Simulation summary

| compound | symmetry | case | theory | remark | result | measured |
|---|---|---|---|---|---|---|
| NbTaMo2As6 | Cm | - | HISS | - | volume 18 Å³ per atom | - |
| Hf2S | P63/mmc | -1.6% uniaxial deformation along [1-100] | r2SCAN | - | energy relative to the unstrained cell 2.655 meV/atom; uniaxial stress, positive in tension -2.705 GPa | - |
| IrHf2Si2 | P4/mbm | - | LDA | - | density of states within about 0.2 eV of the Fermi level 0.423 states/eV per atom | - |
| IrBa2O4 | I4/mmm | biaxially strained by +1% in the (001) plane | LDA | - | density of states within about 0.2 eV of the Fermi level 0.519 states/eV per atom; energy relative to the unstrained cell 2.801 meV/atom; mean in-plane stress, positive in tension 3.126 GPa | - |
| PtRuP | F-43m | - | PBEsol | - | bulk modulus 259 GPa | - |
| CrVB2 | Amm2 | - | RPA@r²SCAN | - | energy of formation -0.7 eV per atom | - |
| Ca3BaS4 | Cmmm | - | PET-OMat-S (machine-learned potential) | without LO-TO splitting | top optical phonon 270 cm⁻¹ | - |
| U2PtC2 | I4/mmm | - | MACE-MPA-0 (machine-learned potential) | - | volume 15 Å³ per atom | - |
| C13H12N2O2 | P-1 | biaxially strained by +2.4% in the (001) plane | HSE06+D3 | - | lattice constant a 6.796 Å; lattice constant b 9.193 Å; lattice constant c 10.43 Å; density 1.340 g/cm³; mean distance to the nearest neighbour 1.149 Å; shortest distance from C to its first shell of neighbours 1.081 Å | C13H12N2O2 (P-1): a = 6.737, b = 9.515, c = 10.495 Å (single crystal, 298 K, single-crystal X-ray diffraction, on the paper's own axes) |
| PbFCl-type LaSF | - | - | M08-HX | - | onset of strong absorption (10 per μm) 5.745 eV; reflectance at 589 nm 14.04 %; refractive index at 589 nm 2.199; extinction coefficient at 589 nm 0.000; refractive index at 193 nm 3.089; extinction coefficient at 193 nm 0.251 | refractive index 2.06 (at 589 nm, middle principal value) |
| NiPt | R-3m | in the ferromagnetic phase | LDA | - | energy of formation 0.0 eV per atom | NiPt (P4/mmm): formation enthalpy -19 kJ/mol (298 K, calorimetry) |
| YF3 | P63/mmc | - | r2SCAN | - | volume 12 Å³ per atom | YF3 (Pnma): volume 11.95 Å³/atom (diffraction) |